Computed values

| Formula | Symmetry | System | Method | Remark | Result | experiment |
|---|---|---|---|---|---|---|
| trigonal HfSnSi₂O₈ | P3 | 4 GPa | DFT-PBEsol | - | theoretical lowest direct bandgap 3.590 eV | - |
| monoclinic InGaBSb₃ | Cm | under uniaxial strain of +1% in the [010] direction | optB88-vdW | - | density of states within about 0.4 eV of the Fermi energy 0.107 states/eV per atom | - |
| monoclinic Mg₃CdZn₂O₆ | Cm | - | HSE06@PBE | - | theoretical lowest direct bandgap 3.147 eV | - |
| β-NiGa | - | (110)-plane biaxial strain: -1% | SevenNet-0 (machine-learned potential) | - | cell volume per atom 12.3 A^3/atom | unstrained NiGa (Pm-3m): volume = 12.02 Å³/atom (diffraction) |
| rhombohedral Al₂Te₃ | R3 | - | PBEsol+D3(BJ) | - | harmonic mean of the directional hole effective masses 0.386 mₑ | - |
| orthorhombic ordered PbHf₀.₅Ti₀.₅O₃ | Pmm2 | under uniaxial strain of +0.75% in the [010] direction | MACE-MPA-0 (machine-learned potential) | - | cell volume per atom 14.0 A^3/atom | - |
| hexagonal HgGaSeTe | P6̄m2 | - | PBE+D3(BJ) | - | formation energy from the elements -0.11 eV per atom | - |
| ordered WS₁.₅Se₀.₅ | - | two-dimensional structure, uniaxial Δa/a0 = +4%, with a the shortest lattice vector | DFT-PBE | doubtful | valence band maximum below the vacuum level 5.31 eV | - |
| NiF2 | - | sheet | DFT (LDA) | doubtful; without LO-TO splitting | highest Γ-point phonon frequency 449 cm⁻¹ | - |
| Mn9Ag2CuO16 | C222 | - | PBE+U | - | formation energy from the elements -1.69 eV per atom | - |
| trigonal ordered Na₀.₅Li₂.₅P | P3m1 | (0001)-plane biaxial strain: +1% | PET-OMAD-S (machine-learned potential) | - | cell volume per atom 16.1 A^3/atom | - |
| Ga2InSbAs2 | P3m1 | - | DFT (r2SCAN) | - | cell volume per atom 26.8 A^3/atom | - |
| orthorhombic ZrNbN₂ | Amm2 | - | rev-vdW-DF2 | doubtful: it includes the strain energy of another functional's geometry | ΔE vs. Pmma order -17.98 meV/atom | - |
| trigonal Na₂LiFeF₆ | P3̄m1 | - | DFT (r2SCAN) | doubtful | harmonic mean of the directional hole effective masses 5.411 mₑ | - |
| SnGeSe2 | Pmc21 | - | GW (G₀W₀@PBE) | - | theoretical lowest direct bandgap 1.211 eV | - |
| monoclinic ordered GeS₀.₅Te₀.₅ | Pm | (001)-plane biaxial strain: -1% | DFT-PBEsol | - | a 4.133 angstrom; lattice constant b 3.924 angstrom; cell parameter along the c axis 5.820 angstrom; theoretical density 5.371 g cm⁻³; mean distance to the closest neighbouring atom 2.558 angstrom; minimum first-shell distance around Ge 2.434 angstrom | - |